Simulation summary

According to PBEsol, Ge (germanium) has a DOS within ~0.4 eV of E<sub>F</sub> of 0.041 states/eV per atom, a modulus of rigidity (Hill average) of 47.67 GPa, a modulus of elasticity (Hill average) of 116.1 GPa, a single-crystal elastic constant C11 of 115.4 GPa, a single-crystal elastic constant C12 of 45.05 GPa and a single-crystal elastic constant C44 of 58.45 GPa. In the lab, it shows a shear modulus of 54.8 GPa, a Young's modulus of 131.7 GPa (298 K), a C11 of 128.9 GPa (single crystal, 300 K), a C12 of 48.3 GPa (single crystal, 298 K, adiabatic) and a C44 of 68.16 GPa.
At the r2SCAN level, the MoSiC<sub>2</sub> (11-20) surface (space group P3m1) (7.7 Å thick film) shows a surface energy γ of 2.04 J/m^2.
At the r2SCAN level, chalcopyrite copper aluminum sulfide (space group I-42d) shows an atomic volume of 18.3 Å³ per atom. When it is measured, the volume is 18.38 Å³/atom (diffraction).
According to PBEsol, Hf2TaC3 (space group P-3m1) has a DOS within ~0.4 eV of E<sub>F</sub> of 0.229 states/eV per atom.
At the MACE-MPA-0 (machine-learned potential) level, a neutral V<sub>B</sub> center in GaBS<sub>2</sub> (space group P-6m2) (32-atom supercell, elemental reference states) (remark: doubtful: it includes the strain energy of another functional's geometry) shows a formation energy of 2.10 eV.
According to GLLB-SC, a neutral Cd<sub>Zn</sub> center (site 2 of 2) in CdZnS<sub>2</sub> (space group P3m1) (32 atoms per supercell) has a theoretical largest energy gap near the Fermi level of 2.694 eV and a theoretical energy separation between the highest filled and lowest empty states of 2.694 eV.
At the rev-vdW-DF2 level, a 2D sheet of WS<sub>2</sub> (tungsten disulphide) (space group Pmn2<sub>1</sub>) (2 ML) shows a DOS within ~0.2 eV of E<sub>F</sub> of 0.260 states/eV per atom.
At the LDA level, a 2D sheet of ZrSeTe (space group P3m1) (3 ML) shows a work function Φ of 5.15 eV.
At the HSE06+D3(BJ) level, B1 zinc(II) oxide shows a theoretical largest energy gap near the Fermi level of 2.711 eV and a theoretical energy separation between the highest filled and lowest empty states of 2.711 eV. Measurements on ZnO (hexagonal) find a band gap of 3.2 eV (300 K, direct).
At the PBEsol level, the LaSbTe (100) surface (space group P4/nmm) (10.9 Å thick film) (remark: doubtful) shows a DOS within ~0.2 eV of E<sub>F</sub> of 0.452 states/eV per atom.
At the SevenNet-l3i5+D3(BJ) (machine-learned potential) level, a neutral O interstitial in HfSiO4 (space group Pmn21) (48-atom cell, from the pure elements) shows a formation energy of 2.07 eV.
At the PET-OMat-S (machine-learned potential) level, a 2D sheet of GeSb<sub>2</sub>Se<sub>2</sub>Te<sub>2</sub> (space group R3m) (1L nanosheet) (remark: doubtful: it includes the strain energy of another functional's geometry) shows an E<sub>form</sub> of -0.14 eV atom⁻¹.
According to PBE, BeZnO2 (space group Cm) has a low-frequency dielectric constant of 9.4.
According to r2SCAN, a Ti<sub>Ga</sub> center (site 3 of 6) in Ga<sub>3</sub>AsSb<sub>2</sub> (space group Pm) (substitution level 1/12) has a total spin moment per cell of 0.926 μ_B and a largest on-site spin moment of 0.735 μ_B.
According to HSE06@PBE, the (001) surface of rock-salt NaF (space group Fm-3m) (11.4 Å film) has a valence band maximum below the vacuum level of 8.63 eV.
At the LDA level, the YAlN<sub>2</sub> (11-20) surface (space group R3m) (3.4 Å thick film) shows a theoretical bandgap energy of 1.33 eV.